According to PW91, GaInAsSb (space group R3m) (remark: doubtful: it includes the strain energy of another functional's geometry) has a formation enthalpy of -0.2 eV atom⁻¹.
In experiments on Bi2Se3 (tetradymite-type layered, R-3m), the optical gap is 0.52 eV (few layers, film, 6 layers, optical absorption). According to PBE+D3, a 2D sheet of rhombohedral Bi2Se3 (layer count 1) has a calculated band-gap energy of 1.0 eV.
According to rSCAN, a sheet of GeC (space group P63/mmc) (5 layers) has an E_vac − E_CBM of 4.4 eV.
At the DFT-LDA level, a (010)-oriented Ga2InP2As surface (space group Cm) (8.0 Å thick) shows an E_vac − E_CBM of 4.2 eV.
At the DFT (PBE) level, a (10-10)-oriented W2TaN3 surface (space group P-62c) (4.3 Å thick) shows an average distance from each atom to its closest neighbor of 2.122 Å, a film thickness measured between the outermost atomic centers of 2.716 Å and a minimum distance between any two atoms of 2.103 Å.
Measurements on WSSe (P3m1) find an optical gap of 1.89 eV (film, 1 layer, 4 K, reflectance contrast and photoluminescence). At the r2SCAN meta-GGA level, a 2D sheet of 2H-WSSe (layer count 1) shows a calculated band-gap energy of 1.8 eV.
At the DFT (PBEsol) level, a (11-20)-oriented layered MoLiO2 surface (space group R-3m) (4.1 Å thick) shows a workfunction of 3.1 eV.
At the DFT (PBEsol) level, Bi substituting for Sn in SnSiO4 (space group C2221) (1 in 4) shows a net spin magnetisation per cell of 1 μB and a largest on-site spin moment of 0.216 μB.
According to PBE+D3(BJ), the (0001) surface of rhombohedral Sb (space group R-3m) (14.7 Å film) has a surface energy of 0.4 J m-2.
According to HSE06 hybrid DFT, a sheet of SnS2 has a calculated band-gap energy of 2.5 eV.
According to SevenNet-l3i5 (machine-learned potential), tin at the arsenic position (Sn_As) in PbAs2O6 (space group P-31m) (sublattice concentration 1/6) has a substitution energy of -0.2 eV.
At the r2SCAN meta-GGA level, the (10-10) surface of NiFe (space group R-3m) (5.7 Å film) shows a workfunction of 4.6 eV.